First-principles data

Compound & Symmetry & System & experiment & Functional & Remark & Result \\
\hline
Ba$_{2}$Bi$_{2}$Se$_{5}$ & P$\bar{3}$m1, no. 164 & - & - & LDA (VWN) & - & hole mass (harmonic mean over directions) 0.508 m_e \\
MnFeCoNi & Pmm2, no. 25 & (001) plane strained biaxially by -0.8% & - & MEAM (force field) & - & volume 11 Å³ per atom \\
Ta4CN & P312 & -0.8% biaxial strain in the (11-20) plane & - & PBEsol & - & lattice constant a 5.293 Å; lattice constant c 9.746 Å; density 15.68 g/cm³; mean distance to the nearest neighbour 2.145 Å; shortest distance from Ta to its first shell of neighbours 2.143 Å; longest distance from Ta to its first shell of neighbours 2.168 Å \\
ordered Ca$_{2}$AlTa$_{0.5}$Nb$_{0.5}$O$_{6}$ & I4/mmm, no. 139 & - & - & MACE-MPA-0 (machine-learned potential) & - & lowest optical phonon at the zone centre (negative if imaginary) -219.1 cm⁻¹ \\
ZrGeSiO$_{6}$ & P2, no. 3 & pressure: 10 GPa & - & HSE06@PBE & - & calculated smallest direct gap 6.599 eV \\
Cu$_{5}$FeSe$_{6}$ & P3m1, no. 156 & - & - & PET-OMat-S (machine-learned potential) & - & formation energy -0.1 eV per atom \\
hexagonal hafnium diboride & - & - & - & PBEsol & without LO-TO splitting & highest zone-center phonon 827 cm⁻¹ \\
Ag$_{2}$GaBC$_{2}$ & P$\bar{6}$m2, no. 187 & - & - & PBEsol & - & density of states within about 0.2 eV of the Fermi level 0.235 states/eV per atom \\
Zn2SSe & P-4m2 & -2.4% biaxial strain in the (001) plane, other dimensions held & - & PBEsol & - & calculated band gap 1.7 eV \\
ordered Cd$_{0.8}$Hg$_{0.2}$Se$_{0.4}$Te$_{0.6}$ & Imm2, no. 44 & (100) plane strained biaxially by -1% & - & r²SCAN & - & energy relative to the unstrained cell 1.416 meV/atom; mean in-plane stress, positive in tension -0.685 GPa \\
CoPt$_{2}$Ni & Cmmm, no. 65 & (100) plane strained biaxially by +1.5% & - & PET-OMat-S (machine-learned potential) & not the ground state & volume 14 Å³ per atom \\
cubic germanium monoselenide & - & pressure: 3 GPa & GeSe (Pnma) at ambient pressure: density 5.6 g/cm³; GeSe (high-temperature cubic B1, Fm-3m) at ambient pressure: a = 5.73 Å & r²SCAN & - & lattice constant a 5.535 Å; density 5.937 g/cm³; mean distance to the nearest neighbour 2.768 Å; shortest distance from Se to its first shell of neighbours 2.768 Å; longest distance from Se to its first shell of neighbours 2.768 Å; change in volume -4.280 % \\
3C-elemental silver & - & - & longitudinal speed of sound 3600 m/s (typical value), transverse speed of sound 1.61 km/s (polycrystal, 295 K), Debye temperature 215 K (fcc) & GFN1-xTB (tight binding) & - & longitudinal speed of sound in a polycrystal 3.911 km/s; transverse speed of sound in a polycrystal 1.581 km/s; elastic Debye temperature 200.1 K \\
HfSiTe & - & sheet, +0.5% biaxial strain in its plane & - & MS2 & doubtful & density of states within about 0.2 eV of the Fermi level 0.299 states/eV per atom \\
SnCdO$_{2}$ & P4mm, no. 99 & pressure: 1.5 GPa & - & LDA & - & electron effective mass 0.34 electron masses \\
zinc-blende gallium(III) nitride & F$\bar{4}$3m, no. 216 & - & GaN (P63mc): volume 11.52 Å³/atom (diffraction) & PBEsol & - & volume 11 Å³ per atom \\
SrPbTiSnO$_{6}$ & Pmm2, no. 25 & - & - & r²SCAN & - & hole mass (harmonic mean over directions) 0.674 m_e \\
Pb3Nb2O8 & C2 & on the lattice of Pb3V2O8 & - & r²SCAN & - & calculated smallest direct gap 3.753 eV \\
ZrFe$_{6}$Ge$_{6}$ & P6/mmm, no. 191 & - & a = 5.065, c = 8.057 Å (powder X-ray diffraction) & PBE & - & lattice constant a 5.069 Å; lattice constant c 8.094 Å \\
BiSb$_{3}$SeTe$_{5}$ & R3m, no. 160 & (0001) plane strained biaxially by -1% & - & PBE+D3(BJ) & - & energy relative to the unstrained cell 1.448 meV/atom; mean in-plane stress, positive in tension -0.746 GPa \\
indium monosulfide & - & ultrathin sheet, uniaxially strained in-plane by +0.8%, normal to a shortest lattice vector & - & PBE & - & calculated smallest direct gap 2.009 eV \\
Co$_{2}$HfSi$_{2}$ & I4/mmm, no. 139 & (001) plane strained biaxially by +0.8% & - & MACE-MPA-0 (machine-learned potential) & - & volume 14 Å³ per atom \\
ZrWTe$_{8}$ & P422, no. 89 & (110)-plane biaxial strain: +2%, cell clamped out of plane & - & PBEsol & - & mean distance to the nearest neighbour 2.850 Å; shortest distance from Zr to its first shell of neighbours 2.962 Å; longest distance from Zr to its first shell of neighbours 2.966 Å \\
Ag$_{3}$CuSn$_{4}$ & P$\bar{3}$m1, no. 164 & - & - & PBE & without LO-TO splitting & highest zone-center phonon 189 cm⁻¹ \\
Pb$_{3}$HfTi$_{2}$O$_{9}$ & P4/mmm, no. 123 & - & - & PBE & - & electron effective mass 0.70 electron masses \\
ScAlO3 & R3m & - & ScAlO3 (perovskite, Pnma): density 4.28 g/cm³ & r²SCAN & - & density 3.827 g/cm³; mean distance to the nearest neighbour 1.912 Å; lattice constant a 3.207 Å; lattice constant c 17.52 Å; mean distance from the Sc site to its 6 nearest neighbours 2.125 Å \\
NbVSiGe & Pmmm, no. 47 & - & - & PET-MAD-S 1.6 (machine-learned potential) & - & bulk modulus 151 GPa \\
ZnGaAlO4 & Imma & - & - & PBE0@PBE & - & calculated smallest direct gap 5.854 eV \\
ordered Ge$_{0.5}$Sn$_{0.5}$Si$_{2}$N$_{4}$ & P1, no. 1 & +2.4% uniaxial deformation along [100], cell otherwise fixed & - & PBEsol & - & uniaxial stress, positive in tension 9.763 GPa \\
CsLaCl$_{4}$ & R$\bar{3}$m, no. 166 & pressure: 6 GPa & - & rSCAN & - & volume 29 Å³ per atom \\
thorium dodecaboride & Fm$\bar{3}$m, no. 225 & - & - & WC & - & density of states within about 0.4 eV of the Fermi level 0.132 states/eV per atom \\
cobalt(II) selenide & P6$_{3}$/mmc, no. 194 & -3.6% uniaxial deformation along [0001], cell otherwise fixed & - & r²SCAN & doubtful & mean Fermi velocity 3.054 10⁵ m/s \\